Experiment gives unstrained PdSe2 (Pbca) a band gap of 0.4 eV (powder, resistivity).
Task: estimate the WC result for 1T-PdSe2 in P-3m1, trigonal (ε = +2% along [1-100], all other strain components zero).
Answer: theoretical Eg 0.00 eV

Experiment gives GaPO4 (trigonal (quartz form), P3121) a density of 3.54 g/cm³ (X-ray density).
Task: estimate the r2SCAN meta-GGA result for CrVO4-type GaPO4 in Cmcm, orthorhombic.
Answer: density 4.425 g/cm³, average nearest-neighbor distance 1.589 Å, lattice parameter a 5.188 Å, lattice parameter b 7.677 Å, cell length c 6.207 Å and mean Ga-site bond distance (CN = 6) 1.996 Å

Task: estimate the rMS-RPBEl result for ScPtNiCu in Pmmm, orthorhombic.
Answer: volume per atom 14.0 Å^3/atom

Task: estimate the DFT-LDA result for Ni3Sn-type Ni3In (at 12 gigapascals).
Answer: average DOS within approximately ±0.2 eV of the Fermi level 1.272 states/eV per atom, spin polarisation in the vicinity of the Fermi level -16.04 % and largest local magnetic moment (spin contribution) 0.093 μB

Q: What does vdW-DF-C09 give for CaPdCuGa2 in I-4m2, tetragonal (at 10 gigapascals)?
A: The average DOS within approximately ±0.2 eV of the Fermi level is 0.484 states/eV per atom.

Task: estimate the r2SCAN+D3(BJ) result for Sb2SSeTe in C2/m, monoclinic.
Answer: volume per atom 28.1 Å^3/atom

Task: estimate the GFN1-xTB (tight binding) result for AuRh7 in Fm-3m, cubic (uniaxially strained by +2.4% along [110]).
Answer: volume per atom 14.8 Å^3/atom

Task: estimate the DFT (PBEsol) result for Al3B4N6As in R3m, rhombohedral ((0001) in-plane biaxial strain of -0.8%).
Answer: volume per atom 8.8 Å^3/atom

Q: What does TM give for Pt6ZnSb in P4/mmm, tetragonal (+2.4% biaxial (001) strain at constant perpendicular cell length)?
A: The average DOS within approximately ±0.2 eV of the Fermi level is 0.596 states/eV per atom.

Q: What does DFT (PBEsol) give for Pb3Hg2SSe4 in R3m, rhombohedral?
A: The ΔEf is -0.34 eV per atom.

Q: What does DFT (PBEsol) give for MnCuZn6 in P4/mmm, tetragonal ((001) in-plane biaxial strain of +1%)?
A: The magnetic moment per atom is 0.38 Bohr magnetons per atom.

When C16H8F2N2O2 (P21/c) is measured, the optical gap is 1.66 eV (film, 20 nm, UV-vis absorption).
Q: What does HLE17 give for C16H8F2N2O2 in P21/c, monoclinic?
A: The theoretical Eg is 1.11 eV.

Task: estimate the DFT (PBEsol) result for a free-standing 2D crystal of ZnIn2O4.
Answer: theoretical Eg 0.00 eV

Task: estimate the evGW0@r2SCAN result for SrSc2O4 in C2/m.
Answer: theoretical Eg 5.15 eV

Q: What does DFT (PBEsol) give for Ti3WRu3Co in P4mm, tetragonal?
A: The elastic stiffness c13 is 205.3 GPa, the elastic stiffness c33 is 342.6 GPa, the elastic stiffness c44 is 100.1 GPa, the largest local magnetic moment (spin contribution) is 1.325 μB, the VRH Poisson's ratio is 0.326 and the aggregate compressional wave velocity VP is 5.887 km s⁻¹.

Task: estimate the rVV10 result for C5H4F2OS2 in C2/c, monoclinic.
Answer: volume per atom 12.6 Å^3/atom

Q: What does DFT (PBEsol) give for PbTiO3 in Amm2, orthorhombic?
A: The hole conductivity effective mass (directional harmonic mean) is 0.452 m_0.

Q: What does DFT-LDA give for C7H9NO2S in P1, triclinic (remark: doubtful)?
A: The CBM effective mass is 1.85 m_0.

Task: estimate the DFT-LDA result for Ge2PbSe2Te2 in C2/m.
Answer: average DOS within approximately ±0.2 eV of the Fermi level 0.448 states/eV per atom

Task: estimate the SevenNet-0 (machine-learned potential) result for Fe2PtGa3 in P4/mmm, tetragonal (remark: without LO-TO splitting).
Answer: highest-frequency Γ mode without LO–TO splitting 201 cm-1

Q: What does PET-OMAD-S+D3(BJ) (machine-learned potential) give for AgAlGeS4 in I-4?
A: The G_VRH is 20.44 GPa, the Hill-averaged Young's modulus is 53.19 GPa, the elastic stiffness c11 is 62.13 GPa, the elastic stiffness c12 is 27.40 GPa, the elastic stiffness c13 is 40.16 GPa and the elastic stiffness c33 is 66.43 GPa.

Q: What does DFT (PBEsol) give for B3AlP3As in Pmm2, orthorhombic?
A: The volume per atom is 14.0 Å^3/atom.

Q: What does r2SCAN meta-GGA give for In4GaAlAs6 in Cm (-1.6% biaxial strain in the (001) plane)?
A: The volume per atom is 25.9 Å^3/atom.

Task: estimate the r2SCAN+D3(BJ) result for BSe in P-3m1, trigonal.
Answer: median optical excitation energy 6.445 eV

Task: estimate the r2SCAN+D4 result for BaSb in P63/mmc.
Answer: average DOS within approximately ±0.2 eV of the Fermi level 1.238 states/eV per atom, ⟨vF⟩ 3.148 10⁵ m/s and relative energy vs. the P-62m polymorph 377.6 meV/atom

Q: What does HSE06 hybrid DFT give for Sr2MgH6 in P-3m1, trigonal (uniaxially strained by -1% along [11-20])?
A: The volume per atom is 12.0 Å^3/atom.

Q: What does MACE-MPA-0 (machine-learned potential) give for Fe2Pt3Ni2 in R3m, rhombohedral?
A: The bulk modulus B0 is 211 GPa.

Task: estimate the rev-vdW-DF2 result for SnSi2O6 in C222, orthorhombic ((001) in-plane biaxial strain of +2.4%) (remark: doubtful).
Answer: hole conductivity effective mass (directional harmonic mean) 2.985 m_0

Task: estimate the HSE03 result for Cd2Zn2S3Se in P3m1, trigonal.
Answer: theoretical minimum direct energy gap 2.137 eV

In experiments on Nb3Ge (Pm-3n), the band gap is 0 eV (A15, a metal, no gap).
Task: estimate the MS2 result for A15 Nb3Ge.
Answer: theoretical Eg 0.00 eV

Task: estimate the DFT (PBEsol) result for Li5PS4Cl2 in Amm2, orthorhombic (uniaxially strained by -3% along [010]).
Answer: CBM effective mass 1.21 m_0

When Lu2V2O7 (Fd-3m) at ambient pressure is measured, the ordered moment is 0.95 μB (powder, for V, 5 K, SQUID saturation moment per V).
Task: estimate the vdW-DF2 result for pyrochlore Lu2V2O7 (at 4 gigapascals).
Answer: average DOS within approximately ±0.4 eV of the Fermi level 0.396 states/eV per atom, spin polarisation in the vicinity of the Fermi level 93.12 % and largest local magnetic moment (spin contribution) 0.962 μB